crystal	space group	experiment	theory	formation energy [eV/atom]
CePtSi	P6̄m2	-	r2SCAN	-1.17
CCl₂Nb₂	R3̄m	-	r2SCAN+rVV10	-1.16
MoNbSe₄	Pm	-	r2SCAN+rVV10	-0.87
NbPb₈Se	P3̄m1	-	r2SCAN	-0.12
Cl₄GeV	I2₁2₁2₁	-	r2SCAN+U	-1.21
ReTaW	P4mm	-	r2SCAN	-0.28
beta-barium orthotitanate	-	formation enthalpy -2243 kJ/mol	r2SCANh	-3.31
ZrMoI2Br4	C2/m	-	r2SCAN+U+rVV10	-1.08
CaFe₆Ga₆	Immm	-	r2SCAN	-0.20
ordered AuI₀.₇₅Cl₀.₂₅	Cmm2	-	rev-vdW-DF2	-0.07
potassium hydrogen carbonate	P1̄	-	r2SCAN+rVV10	-1.66
BCHfNi	Cmcm	-	r2SCAN	-0.48
NaTcO(PO4)	C2/c	-	HSE06	-2.06
ordered Rb₀.₅Li₀.₅F	I4̄2d	-	r2SCAN+rVV10	-3.01
bismuth orthovanadate	P2₁/m	-	PBE	-1.96
KO₄V₂	Pmmn	-	r2SCAN+U	-2.43
Be₇Ni₈Os₈Ta₆	Fm3̄m	-	r2SCAN	-0.28
bismuth-II	-	-	r2SCAN+rVV10	0.07
MgAg2In	Fm-3m	-	r2SCAN	-0.16
CeF₆Mg	R3̄	-	r2SCAN	-3.89
Hf₃Rh₄	R3̄	-	r2SCAN	-0.94
BaCo₄MgO₇	Imm2	-	r2SCAN+U	-1.75
EuH₆ReSc	F4̄3m	-	r2SCAN	-0.53
Cs₂SiTe₃	C2/m	-	PBE	-0.71
CaLiN	Pnma	formation enthalpy -0.749 eV/atom (powder, high-temperature oxide melt drop solution calorimetry)	PBE	-0.65
NiPtZn₂	Pnma	-	r2SCAN+rVV10	-0.41
CsCuF₄	I4/mcm	-	r2SCAN	-2.14
LiO₈Sb₃	P2	-	LDA	-1.77
As₄Ba₂CoCr₃	C2/m	-	r2SCAN	-0.71
LuMn5Bi6	R3m	-	r2SCAN	-0.14
monoclinic InSe	C2/m	InSe (R3m): formation enthalpy -0.611 eV per atom (at 298 K)	rev-vdW-DF2	-0.48
PbS₃Si	Cmce	-	r2SCAN	-0.74